Simulation summary

hybrid DFT (HSE06) gives cubic Cs2CuTlF6 in Fm-3m a magnetization M of 0.2 μB per atom.

hybrid DFT (HSE06) gives Cr2Br7Cl in Cm a magnetization M of 0.4 μB per atom.

HSE06+D3(BJ) gives trigonal VW3Se7Te in P3m1 a magnetization M of 0.1 μB per atom.

DFT (r2SCAN) gives cubic PuPt in Pm-3m a magnetization M of 2.8 μB per atom. Measurements on PuPt (Cmcm) find a saturation moment per atom of 0.11 μB (magnetisation).

DFT (r2SCAN) gives tetragonal MgMnSn in P4/nmm (↑↓↑↓ spin stacking of (001) planes) a magnetization M of 0.0 μB per atom.

DFT (PBEsol) predicts that orthorhombic CeSi in Pnma (uniaxial [010] strain of +1.6%) has a magnetization M of 0.3 μB per atom. In the lab, unstrained CeSi (orthorhombic FeB-type, Pnma) shows a saturation moment per atom of 0.875 μB (single crystal).

v2-sregTM predicts that cubic CrSn in P213 (remark: not the ground state) has a magnetization M of 1.0 μB per atom.

DFT (r2SCAN) gives Ni7Mg in Fm-3m a magnetization M of 0.5 μB per atom.

DFT (r2SCAN) predicts that hexagonal CeFe2Al3 in P6/mmm (remark: not the ground state; doubtful) has a magnetization M of 0.7 μB per atom.

r²SCAN+rVV10 gives tetragonal FeSi2 in I4/mmm a magnetization M of 0.6 μB per atom.

DFT (LDA) predicts that orthorhombic Sr2Ni3O5 in Cmmm has a magnetization M of 0.1 μB per atom.

DFT (PBEsol) predicts that Co2Pt5Ni3 in C2/m has a magnetization M of 0.8 μB per atom.

DFT (r2SCAN) gives tetragonal HfFe2In in P4/mmm (keeping the TiFe2In lattice) (remark: doubtful: it relaxed to a cell whose proportions differ from the given one's by over 8%) a magnetization M of 0.9 μB per atom.

PBEsol+SOC gives tetragonal SrMnAs in P4/nmm (P = 4.5 GPa) a magnetization M of 0.6 μB per atom.

SOGGA gives orthorhombic Ti2Ta2CoAl7 in Imm2 (under biaxial strain of -0.5% in the (001) plane) a magnetization M of 0.0 μB per atom.

r²SCAN+SOC gives cubic PuNi3 in Pm-3m (remark: doubtful) a magnetization M of 1.0 μB per atom.